r2SCAN+rVV10 run on Rb2RaBr4 (I-42d) finished: formation energy per atom = -2.22 eV per atom
r2SCAN+rVV10 run on LuOBr (Pnma) finished: average volume per atom = 18.8 Å³/atom [expt.: LuOBr (P4/nmm): volume = 19.73 Å³/atom (293 K, diffraction)]
DFT-PBE run on Gd2PdN2 (I4/mmm) finished: magnetic moment per atom = 0.00 μ_B/atom
DFT (r2SCAN) run on Ba4Fe3HfO12 (R3m) finished: D_calc = 6.59 g/cm^3, ΔE vs. competing phases = 21 meV atom⁻¹, cohesive energy (E_coh) = 5.72 eV per atom
r2SCAN+rVV10 run on Pb(SCN)2 (C2/c) finished: calculated VBM–CBM gap = 2.86 eV
DFT (r2SCAN) run on YPd3S4 (Pm-3n) finished: magnetic moment per atom = 0.00 μ_B/atom
HSEsol run on SrY2Se4 (C2/m) finished: formation energy per atom = -2.22 eV per atom
r2SCAN+U run on NiF3 (P-1) finished: largest site-resolved magnetic moment = 1.63 μ_B, saturation magnetization = 0.27 T, energy of the lowest non-ferromagnetic order relative to the ferromagnetic state = 11 meV per magnetic atom
r2SCAN+U run on K2Ba2V3F12 (R-3) finished: formation energy per atom = -3.32 eV per atom
r2SCAN+U run on FeMo2O4 (I4_1/amd) finished: largest site-resolved magnetic moment = 3.37 μ_B, saturation magnetization = 0.00 T, energy of the lowest non-ferromagnetic order relative to the ferromagnetic state = -167.5 meV per magnetic atom
r2SCANh run on Sr2BN2H (Cmcm) finished: average volume per atom = 16.0 Å³/atom
DFT (r2SCAN) run on NaHSe (P3_112) finished: average volume per atom = 21.9 Å³/atom